DFT results

Crystal & Space group & System & Theory & Remark & Result & observed \\
\hline
ZnCu2Ge & Fm-3m & - & AM05 & - & formation energy 0.07 eV per atom & - \\
zinc-blende ZnS & - & biaxial ε$_∥$ = +1.5%, (001) plane & r²SCAN & - & volume 19.8 Å³ per atom & unstrained ZnS (F-43m): volume 19.09 Å³/atom (diffraction) \\
antifluorite magnesium silicide & - & uniaxial [111] strain of +3% & GGA-PBEsol & - & bulk modulus 52 GPa & unstrained Mg2Si (Fm-3m): bulk modulus 55 GPa \\
γ-TiAl & P4/mmm & -2.4% uniaxial strain along [110], other dimensions held & GGA-PBE & - & density of states within about 0.2 eV of the Fermi level 0.889 states/eV per atom; mean Fermi velocity 3.757 10⁵ m/s & - \\
WCo2Ag & P4/mmm & on the lattice of TaCo2Ag & MACE-MPA-0 (machine-learned potential) & - & lowest optical phonon at the zone centre (negative if imaginary) -36.75 cm⁻¹ & - \\
brucite (MgH$_2$O$_2$) & - & - & r²SCAN+D3(BJ) & - & theoretical smallest direct gap 5.372 eV & - \\
ScCuS2 & P3m1 & +0.8% uniaxial strain along [0001] & GLLB-SC & - & electron effective mass 0.79 electron masses & - \\
TiWC & I-4m2 & - & PET-OMAD-S (machine-learned potential) & - & formation energy -0.41 eV per atom & - \\
wurtzite zinc selenide & P6$_3$mc & - & GGA-PBE & - & volume 23.6 Å³ per atom & volume 22.39 Å³/atom (diffraction) \\
ceria (CeO2) & Fm-3m & +2% uniaxial strain along [111], other dimensions held & LAK & doubtful & hole mass (harmonic mean over directions) 1.542 m_e & - \\
NaNbS$_2$ & P6$_3$/mmc & uniaxial [0001] strain of -1.5% & PET-OMat-S+D3(BJ) (machine-learned potential) & - & mean lattice thermal conductivity at 300 K 14.29 W/(m K); lattice thermal conductivity across the c axis at 300 K 17.54 W/(m K); lattice thermal conductivity along the c axis at 300 K 7.798 W/(m K); mean lattice thermal conductivity at 300 K with a single isotope of each element 14.37 W/(m K) & - \\
rhombohedral aluminum carbide & - & uniaxial [0001] strain of +1.5% & mBJ & - & theoretical smallest direct gap 2.722 eV & - \\
CsRbPdC$_2$ & P3m1 & - & GGA-PBE & - & energy of mixing from Rb2PdC2 and Cs2PdC2 in the P-3m1 structure 5.713 meV/atom & - \\
CuInS2 & R-3m & - & GGA-PBEsol & - & formation energy -0.38 eV per atom & CuInS2 (I-42d): formation enthalpy -221.7 kJ/mol, or -0.5744 eV/atom \\
NbTiN$_2$ & R3m & - & PET-MAD-S 1.6 (machine-learned potential) & - & formation energy -1.31 eV per atom & - \\
zinc-blende aluminum arsenide & F$\bar{4}$3m & biaxial ε$_∥$ = -0.8%, (111) plane & GGA-PBEsol & without LO-TO splitting & highest zone-center phonon 360 cm⁻¹ & unstrained AlAs (zinc blende, F-43m): highest zone-centre phonon 363 cm⁻¹ (Raman) \\